First-principles data

Formula  Method  Cell parameter a [Å]  measured
B3 beryllium sulfide  HSE06  4.855  a = 4.87 Å (zinc blende (B3), powder, 300 K, energy-dispersive x-ray diffraction)